Measurements on Co2MnSn (Fm-3m) find a volume of 13.57 Å³/atom (diffraction). According to PBE0, Heusler Co2MnSn has a mean atomic volume of 14.6 Å3/atom.
In the lab, Cs3Bi2Br9 (P-3m1) shows a volume of 38.79 Å³/atom (diffraction). According to HSEsol, trigonal cesium bismuth bromide has a mean atomic volume of 38.2 Å3/atom.